We ran PBEsol on CsRb2Ag3Sb2 in R-3m and found that its Debye temperature ΘD from the average sound velocity is 139.4 K.
When Cr2Hf2C3 in C2/m is calculated with PBEsol, the Debye temperature ΘD from the average sound velocity is 548.3 K.
We ran PET-OMat-S (machine-learned potential) on Er2RuAu3Sn2 in P-4m2 and found that its Debye temperature ΘD from the average sound velocity is 125.3 K.
When Co6LiZnGa4 in I4/mmm is calculated with SevenNet-0 (machine-learned potential), the Debye temperature ΘD from the average sound velocity is 354.1 K.
We ran PBEsol on PoGa2Se4 in I4/m and found that its Debye temperature ΘD from the average sound velocity is 202.3 K.
As measured, Sr2CuO3 (Immm) has a Debye temperature of 441 K (calorimetric, relaxation calorimetry). We ran PBEsol on Sr2CuO3 in Immm and found that its Debye temperature ΘD from the average sound velocity is 446.4 K.
We ran PET-MAD-S 1.6 (machine-learned potential) on Zn3Hg4STe6 in Cm and found that its Debye temperature ΘD from the average sound velocity is 171.5 K.
When ordered Ga0.6Al0.4P0.6Sb0.4 in Imm2 is calculated with SevenNet-0 (machine-learned potential), the Debye temperature ΘD from the average sound velocity is 285.3 K.
We ran PBEsol on HfPtPdCu in I-4m2 and found that its Debye temperature ΘD from the average sound velocity is 310.4 K.
We ran PBEsol on LaAu6 in C2/c and found that its Debye temperature ΘD from the average sound velocity is 154.4 K.
When LaScHfPt2 in F222 is calculated with r2SCAN, the Debye temperature ΘD from the average sound velocity is 190.0 K.
We ran PET-MAD-S 1.6 (machine-learned potential) on LaScVAsO8 in I-4m2 and found that its Debye temperature ΘD from the average sound velocity is 456.7 K.
When RuNiCu2 in R3m is calculated with PBEsol, the Debye temperature ΘD from the average sound velocity is 434.1 K.
When SrCa3Al4O10 in P1 is calculated with rigid-ion Morse (force field), the Debye temperature ΘD from the average sound velocity is 580.7 K.
When K2Ag2ZrTe4 in C222 is calculated with r2SCAN, the Debye temperature ΘD from the average sound velocity is 128.5 K.
We ran r2SCAN on Hf2WPt in Cmmm and found that its Debye temperature ΘD from the average sound velocity is 257.8 K.